Computed values

TiNb2O6 [P42nm]
functional: r2SCAN meta-GGA
computed band gap: 0.0 eV

Ba3Dy4O9 [R32]
functional: r2SCAN0
volume: 17 Å³ per atom
measured: Ba3Dy4O9 (R3): volume 17.13 Å³/atom (diffraction)

NiNb2O6 [P42/mnm, No. 136]
functional: r2SCAN meta-GGA
density: 5.58 g/cm³
energy above competing phases: 29 meV/atom
cohesive energy: 6.36 eV/atom

BaSrInSbO6 [F-43m, No. 216]
functional: r2SCAN meta-GGA
volume: 14 Å³ per atom

RbTlO2 [R-3m, No. 166]
functional: r2SCAN meta-GGA
volume: 17 Å³ per atom

ThPtAl [P-62m], (11-20) surface
functional: r2SCAN meta-GGA
surface energy: 1.4 J/m²

Cd2Sn2As3P [C2]
functional: G0W0 with spin-orbit coupling
computed band gap: 0.3 eV

Pd3Ag4 [Immm, No. 71]
functional: r2SCAN meta-GGA
formation energy: -0.1 eV per atom